When TiAl₂ in Cmmm (-1.5% biaxial strain in the (001) plane) is calculated with DFT (PBE), the DOS within ~0.2 eV of E_F is 0.412 states/eV per atom, the total energy per atom referenced to zero strain is 5.012 meV/atom and the average in-plane stress (tensile positive) is -3.422 GPa. We ran r2SCAN+rVV10 on V₂O₃ (vanadium sesquioxide) in R3̄m and found that its DOS within ~0.2 eV of E_F is 0.426 states/eV per atom. We ran RPBE on B2 CoFe and found that its DOS within ~0.2 eV of E_F is 0.649 states/eV per atom, its ⟨v_F⟩ is 3.729 10⁵ m/s, its spin polarisation of the electronic states near the Fermi level is -53.32 % and its maximum local spin moment is 2.848 μ_B. As measured, it has an ordered moment of 3 μB (CuZn type, for Fe, ordered state). We ran DFT (PBEsol) on SrLaPd4As4 in C2/m and found that its DOS within ~0.2 eV of E_F is 0.380 states/eV per atom. When face-centered cubic rhodium is calculated with DFT (PBEsol), the DOS within ~0.2 eV of E_F is 1.263 states/eV per atom, the ⟨v_F⟩ is 6.238 10⁵ m/s, the Hill shear modulus is 175.4 GPa, the Young's modulus (Voigt–Reuss–Hill average) is 439.7 GPa, the elastic stiffness coefficient c11 is 471.5 GPa and the elastic stiffness coefficient c12 is 209.6 GPa. In experiments on it, the shear modulus is 150 GPa (298 K), the Young's modulus is 379 GPa (fcc), the C11 is 412.6 GPa (single crystal, 300 K) and the C12 is 193.5 GPa (single crystal, 300 K). We ran optB86b-vdW on La₂Au₄AgAl in R3̄m and found that its DOS within ~0.2 eV of E_F is 0.512 states/eV per atom. When TiCrCo₄ in F4̄3m (-0.75% biaxial strain in the (001) plane) is calculated with DFT (PBEsol), the DOS within ~0.2 eV of E_F is 1.522 states/eV per atom, the spin polarisation of the electronic states near the Fermi level is -9.96 % and the maximum local spin moment is 2.577 μ_B. When rock salt zirconium nitride in Fm3̄m is calculated with DFT (PBEsol), the DOS within ~0.2 eV of E_F is 0.327 states/eV per atom, the ⟨v_F⟩ is 10.32 10⁵ m/s, the Hill shear modulus is 163.5 GPa, the Young's modulus (Voigt–Reuss–Hill average) is 408.6 GPa, the elastic stiffness coefficient c11 is 596.9 GPa and the elastic stiffness coefficient c12 is 109.1 GPa. Experiment gives it a shear modulus of 159 GPa (NaCl type), a Young's modulus of 510 GPa (fcc), a C11 of 471 GPa (295 K, neutron scattering) and a C12 of 88 GPa (rock salt). We ran DFT (PBE) on Ag₃Cu₂NiSn₂ in Pm (+3% biaxial strain in the (001) plane) and found that its DOS within ~0.2 eV of E_F is 0.358 states/eV per atom. We ran rev-vdW-DF2 on SnGe₅ in Imm2 (+2.4% biaxial strain in the (100) plane) and found that its DOS within ~0.2 eV of E_F is 0.081 states/eV per atom, its total energy per atom referenced to zero strain is 10.29 meV/atom and its average in-plane stress (tensile positive) is 2.537 GPa. We ran DFT (PBEsol) on GaAl in C2/m (+2% biaxial strain in the (001) plane) (remark: doubtful: the k-mesh, or the interpolation on it, may be too coarse) and found that its DOS within ~0.2 eV of E_F is 0.385 states/eV per atom. We ran DFT (r2SCAN) on Ge₂Si₅C in Pmm2 and found that its DOS within ~0.2 eV of E_F is 0.031 states/eV per atom. When B2 NiMn is calculated with WC, the DOS within ~0.2 eV of E_F is 0.778 states/eV per atom, the ⟨v_F⟩ is 3.451 10⁵ m/s, the spin polarisation of the electronic states near the Fermi level is -64.00 % and the maximum local spin moment is 3.377 μ_B. When NbWS2Se2 in P-6m2 (at 2 GPa) is calculated with r2SCAN+rVV10, the DOS within ~0.2 eV of E_F is 0.441 states/eV per atom. When rock-salt YBi in Fm-3m is calculated with DFT (PBEsol), the DOS within ~0.2 eV of E_F is 0.152 states/eV per atom and the ⟨v_F⟩ is 7.378 10⁵ m/s. When Ru₂CoNiAl₄ in R3̄m is calculated with DFT (PBEsol), the DOS within ~0.2 eV of E_F is 0.218 states/eV per atom.